Calculated properties

1. AgAu3In4O8 (R-3m): DFT-PBEsol elastic constant C44 16.48 GPa, highest zone-centre vibration of the computed cell 626.9 cm⁻¹, energy of mixing from AgInO2 and AuInO2 in the R-3m structure -9.461 meV/atom, Poisson's ratio (Hill average) 0.378, longitudinal speed of sound in a polycrystal 4.427 km/s, transverse speed of sound in a polycrystal 1.961 km/s
2. Ba2 Ga4 Pd1 Zn3 (No. 115), neutral Ga vacancy defect (VGa) (site 2 of 3), 30-atom host supercell: HSE03 density of states within about 0.4 eV of the Fermi level 0.441 states/eV per atom
3. Ga2 O1 Sc6 (No. 225), neutral Ga antisite on the Sc site (GaSc), 36-atom supercell, referenced to the pure elements: r2SCAN+D3(BJ) defect formation energy 0.4 eV
4. Pd1 Sn1 Te4 (No. 10), neutral Te vacancy defect (VTe) (6-fold site), 24-atom host supercell: DFT-r2SCAN density of states within about 0.4 eV of the Fermi level 0.434 states/eV per atom
5. wolframite-type nickel(II) molybdate(001) surface (No. 13), 9.7 Å slab: DFT-HSE06 (remark: not the ground state) calculated band gap 2.7 eV [expt.: bulk NiMoO4 (P2/c): band gap = 1.7 eV (polycrystal, 295 K, optical reflectance edge)]
6. Rb3CrO8 (I-42m), Mo substituting for Cr, 1 in 4: DFT-PBEsol net spin moment of the cell 4 μB, largest spin moment on one atom 0.988 μB
7. wurtzite-stannite CZGeS (No. 31), Co on the Cu site (CoCu), x_Co = 12.5%: AM05 net spin moment of the cell 2 μB, largest spin moment on one atom 1.806 μB
8. Mo2 S1 Se2 Te1 (No. 187): DFT (LDA) calculated gap between filled and empty levels 0.159 eV
9. Cu1 Ge2 Pd1 Sr1 (No. 119): DFT-HSE06 calculated band gap 0.0 eV
10. RbKCaH4 (I4mm), neutral Ca vacancy, 35-atom cell: AM05 (remark: doubtful) calculated widest gap near the Fermi level 1.726 eV
11. lutetium disilicate (No. 92), neutral O vacancy defect (VO) (site 2 of 4), 44-atom host supercell: AM05 calculated widest gap near the Fermi level 2.863 eV, calculated gap between filled and empty levels 2.863 eV [expt.: undoped Lu2Si2O7 (C2/m): optical gap = 7.15 eV (10 K, exciton peak in synchrotron VUV luminescence excitation)]
12. Cu2 Mg1 Se2(10-11) surface (No. 166), 10.0 Å slab: vdW-DF-cx ionization potential 5.0 eV
13. Al4 As1 Ga1 P4 (No. 8): DFT-HSE06 calculated band gap 2.2 eV
14. Al7 Ca2 Ga1 (No. 21): DFT-HSE06 (remark: doubtful: it includes the strain energy of another functional's geometry) energy of mixing from CaAl4 and CaGa4 in the I4/mmm structure 7.259 meV/atom
15. B3 Ni7 (No. 186), neutral Ni vacancy defect (VNi) (site 3 of 3), 40-atom host supercell: DFT-r2SCAN density of states within about 0.4 eV of the Fermi level 0.556 states/eV per atom
16. Rh3In4 (R-3m), (0001) surface, 21.7 Å film: DFT-r2SCAN work function 4.4 eV